Task: estimate the WC result for TaTiRu3Co3 in P4mm.
Answer: density of states N(E) averaged over approximately EF ± 0.4 eV 1.244 states/eV per atom

Q: What does DFT (PBEsol) give for the (110) surface of rock-salt PbTe in Fm-3m (4.6 Å film)?
A: The average nearest-neighbor distance is 3.006 Å, the separation of the film's two opposite outermost atomic planes is 2.382 Å and the shortest interatomic distance d_min is 3.006 Å.

Task: estimate the DFT (PBE) result for Si2 Ti1 V1 in Cmmm.
Answer: calculated Eg 0.00 eV

Q: What does HSE06@PBE give for Bi1 Sb1 Se2 Te1 in P2/m?
A: The calculated Eg is 0.70 eV.
Measurements on Bi1 Sb1 Se2 Te1 (phase not stated) find a band gap of 0.3 eV (single crystal, approximate, bulk gap of topological insulator).

Task: estimate the r2SCAN meta-GGA result for Ga2 In1 P3(10-10) in P63mc (6.8 Å film).
Answer: average nearest-neighbor distance 2.354 Å, separation of the film's two opposite outermost atomic planes 5.292 Å and shortest interatomic distance d_min 2.255 Å

Q: What does DFT (PBE) give for ordered Sn0.25Si0.75O2 in C2/m?
A: The V/N is 9.0 Å3/atom.

Q: What does PET-OMat-S (machine-learned potential) give for Al1 In1 S3(11-20) in R3c (6.4 Å film)?
A: The E_surf is 0.36 J m⁻².

Q: What does DFT (PBEsol) give for Cd3 Se2 Te1 in P63mc?
A: The ΔEf is -0.47 eV/atom.

Q: What does DFT-LDA give for ordered Rb0.5K0.5Ba3 in P-6m2?
A: The ΔEf is 0.12 eV/atom.

Q: What does PET-OMat-S (machine-learned potential) give for a Ge_Si center (next to 4 Hf and 4 Si) in Hf1 Si2 in C2/c (1 in 20)?
A: The substitution energy is 0.14 eV.

Task: estimate the DFT (PBEsol) result for NbTiGe2 in Cmmm.
Answer: density of states N(E) averaged over approximately EF ± 0.2 eV 0.566 states/eV per atom

Q: What does r2SCAN meta-GGA give for a Ru_Y (q = 0) center in Ru2 Si2 Y1 in I4/mmm (25-atom cell)?
A: The density of states N(E) averaged over approximately EF ± 0.4 eV is 0.487 states/eV per atom.

Q: What does DFT (PBE) give for a 2D slab of Hf2 S5 Se1 Ta1 in Cm (1 layer)?
A: The density of states N(E) averaged over approximately EF ± 0.2 eV is 0.297 states/eV per atom.

Q: What does MS2 give for the (11-20) surface of wurtzite AlAs in P63mc (8.1 Å film)?
A: The calculated direct gap Eg,dir is 2.013 eV.
When bulk AlAs (zincblende, F-43m) is measured, the smallest direct gap is 3.02 eV (300 K).

Task: estimate the HSE06 hybrid DFT result for a (101) thin film of Li1 Mg1 N1 (about 12 Å thick, with K for the outermost Li).
Answer: calculated direct gap Eg,dir 0.435 eV

Q: What does DFT-LDA give for rutile-type ZrO2 (remark: doubtful: it includes the strain energy of another functional's geometry)?
A: The ΔEf is -3.75 eV/atom.
In experiments on ZrO2 (P21/c), the formation enthalpy is -1101 kJ/mol (at 298.15 K).